Simulation summary

r2SCAN+rVV10 run on LiBa2Al(CN2)4 in P2_12_12_1, No. 19 finished: magnetic moment = 0.0 μ_B/atom
r2SCAN run on gamma-zinc orthophosphate in P2_1/c, No. 14 finished: bulk modulus K = 82 GPa
r2SCAN+rVV10 run on NbSe2Cl2 in P-1, No. 2 finished: κ_L along the highest-κ direction at 300 K (r2SCAN, BTE) = 7.77 W/m·K
r2SCAN run on Ti5Ru in C2/m, No. 12, (40-1) slab finished: surface energy σ = 2.2 J/m^2
HSE06 run on Dy2GeO5 in C2/c, No. 15 (remark: 4f levels left out) finished: theoretical band-gap energy = 5.8 eV
HSEsol run on silver aluminium telluride in I-42d, No. 122 finished: theoretical E_g (direct) = 2.09 eV, D_calc = 5.44 g/cm^3, energy relative to competing phases = -61 meV/atom [measured: band gap = 2.27 eV (300 K, room-temperature measurement quoted from Tell et al.)]
r2SCAN+DMFT at 600 K with a fixed double counting run on Fe7Al12 in P-1, No. 2 finished: relative change in ρ at one-tenth of the assumed scattering rate = 16 %, paramagnetic DMFT electronic thermal conductivity at 600 K = 7.1 W/m·K
r2SCAN+rVV10 run on Cs2HgAsI6 in Fm-3m, No. 225, (110) slab finished: surface energy σ = 0.2 J/m^2
phonons alone in PBEsol, at 300 K run on DyAl in Pm-3m finished: electronic mean free path ℓ at T = 300 K = 10.3 nm
rev-vdW-DF2 run on Bi4AsTe7 in P-3m1, No. 164 finished: heat of formation = -0.1 eV atom⁻¹
r2SCAN run on eta-carbide-type W3Co3N finished: heat of formation = -0.1 eV atom⁻¹
a photodiode's simulation (drift-diffusion, with HSE06's gap and AMSET on r2SCAN's bands) run on MgO in Fm-3m finished: bandwidth-efficiency product = 0.00 GHz, quantum efficiency at a wavelength of 193 nm = 0.00 %
r2SCAN run on Ca3In2O6 in Pmc21 finished: modulus of elasticity in shear = 60 GPa, Young's modulus E = 156 GPa
r2SCAN run on Tm3Fe2Ge3 in Cmcm finished: D_calc = 9.22 g/cm^3, energy relative to competing phases = 51 meV/atom, density of states at the Fermi level = 0.50 per eV per atom
HSE06 with spin-orbit coupling run on Hg2CdTeSe2 in I-4m2 finished: HSE06+SOC band gap = 0.00 eV, topologically nontrivial band gap calculated with HSE06 = 0.00 eV
PBEsol run on Zr6ReBi2 in P-62m, No. 189 finished: magnetic moment = 0.0 μ_B/atom
r2SCAN run on NbMn2B4 in Immm, No. 71 finished: heat of formation = -0.6 eV atom⁻¹
r2SCAN with the gap of HSE06, with independent particles run on BaGd2Se4 in Pnma finished: Im(ñ) of the film at 365 nm = 0.49, film n at 365 nm = 3.31
Boltzmann transport at a constant relaxation time (r2SCAN's bands fitted to HSE06's, with spin-orbit coupling) run on tetradymite (Bi2Te2S) in R-3m, temperature: 600, bands: hse06, doping: 20 finished: thermopower at 600 K for electron doping of 10²⁰ cm⁻³ within the constant scattering time approximation = -67 μV/K, conductivity effective mass at an electron concentration of 10²⁰ cm⁻³ and 600 K = 0.24 m_0, n-type Fermi surface complexity factor N_v*K* at 10²⁰ cm⁻³ and 600 K = 1.0, n-type PF_max (600 K, τ = 10 fs) = 6.1 μW/(cm K²), n-type PF_max (best axis, 600 K, τ = 10 fs) = 9.2 μW/(cm K²), best-to-worst-axis S²σ ratio at 600 K, at the electron concentration that maximises the best-axis S²σ = 74.3
r2SCAN run on Sc2Cu5Ga3 in Cmc2_1, No. 36, (041) slab finished: surface energy σ = 1.6 J/m^2
r2SCAN run on Na3CuO2 in P4_2/mnm, No. 136 finished: modulus of elasticity in shear = 17 GPa, Young's modulus E = 46 GPa
r2SCAN+rVV10 run on Ni2Bi3 in R-3c finished: magnetic moment = 0.0 μ_B/atom
r2SCAN run on Ta3Pt4 in I4/mmm finished: heat of formation = -0.7 eV atom⁻¹
Boltzmann equation in r2SCAN, with Sr's mass set to 137.3 run on SrAl4O7 in Pnma, temperature: 300, mass of: Sr, mass: 137.3 finished: r²SCAN BTE mode-averaged phonon linewidth normalized by frequency at 300 K with mass substitution on one element = 2.78 %, off-diagonal share of the phonon thermal conductivity at 300 K from r2SCAN Boltzmann transport with one atomic species assigned a different mass = 30.35 %, r2SCAN BTE 4ph share of heat-carrying phonon scattering at T = 300 K with mass substitution on one element = 8.7 %, phonon mean free path at 50% cumulative lattice thermal conductivity at 300 K (BTE, r2SCAN, one element's mass changed) = 2.6 nm
r2SCAN run on CaCuO2 in P4/mmm finished: D_calc = 4.84 g/cm^3, energy relative to competing phases = 8 meV/atom, cohesive energy = 4.92 eV atom⁻¹
r2SCAN run on Zr4AlC2 in Cmcm, No. 63, (001) slab finished: work function φ = 3.6 eV
Boltzmann equation in the hybrid HSE06 run on AlVO3 in R-3, No. 148 finished: wave-like tunneling fraction of κ_L at 300 K from the Boltzmann transport equation with HSE06 = 2.08 %, average phonon broadening relative to mode frequency at 300 K from the BTE with the HSE06 hybrid functional = 0.98 %
ensemble Monte Carlo (on r2SCAN's valleys corrected by HSE06, with an input set by hand) run on rubidium ditungstate in P2_1/c, No. 14, bands: hse06, direction: fastest, kelvin: 300, field: 300, length: 50, deformation: 0.5 (remark: with an input chosen by hand, with imaginary phonons left out, still rising where the simulation ends) finished: peak drift velocity v_p of electrons = 1.15 10⁷ cm/s
r2SCAN+rVV10 run on In4SbS3 in I4/mmm, No. 139 finished: D_calc = 6.00 g/cm^3, energy relative to competing phases = 104 meV/atom, cohesive energy = 3.30 eV atom⁻¹, density of states at the Fermi level = 0.35 per eV per atom
r2SCAN's bands fitted to HSE06's (with spin-orbit coupling) run on Rb2Te3 in Pnma, No. 62, temperature: 600, bands: hse06, carriers: electrons, doping: 19 finished: band gap used in the calculation (HSE06 with spin-orbit coupling) = 1.35 eV
r2SCAN with independent particles and G0W0's gap, where absorption reaches 1 per μm run on hafnia in Pca2_1, No. 29, gap: G0W0, wavelength: 532, thickness: 500 (remark: by direct transitions alone, 0.35 eV above the indirect gap) finished: photon energy at which the absorption coefficient reaches 1 μm⁻¹ = 6.87 eV
r2SCAN+U run on MgCrP2O7 in C2, No. 5 (remark: the magnetic order is undecided) finished: largest site-resolved magnetic moment = 3.21 μB, magnetization = 0.00 T, energetic preference for ferromagnetism over the lowest-lying alternative ordering = 0.0 meV per magnetic atom